Calculated properties

| Crystal | Space group | Method | Result | experiment |
|---|---|---|---|---|
| δ-Y₂S₃ | - | r2SCAN0 | calculated E_gap 3.3 eV | band gap 2.58 eV (monoclinic) |
| tetragonal TiBaO₃ | - | r2SCAN+rVV10 | ΔHf -3.5 eV atom⁻¹ | formation enthalpy -1659.8 kJ/mol (298 K) |
| Al₂MnO₄ spinel | - | r2SCANh | B0 207 GPa | bulk modulus 200 GPa (single crystal, Brillouin scattering) |
| defect stannite In₂HgTe₄ | - | MS2 | B0 24 GPa | bulk modulus 29.9 GPa (defect stannite, single crystal, ultrasonic pulse superposition) |
| ZnAs | Pbca | revPBE+D3 | ΔHf -0.1 eV atom⁻¹ | - |
| pyrochlore Ti₂Yb₂O₇ | - | r2SCAN+rVV10 | B0 208 GPa | bulk modulus 219 GPa (high-pressure X-ray diffraction) |
| ReB₄ | P6₃/mmc, #194 | r2SCAN+rVV10 | B0 325 GPa | - |
| Pb₂VO₈Se₂Cl | P2₁, #4 | LAK | calculated E_gap 1.7 eV | Pb2VO8Se2Cl (monoclinic): band gap 2.41 eV |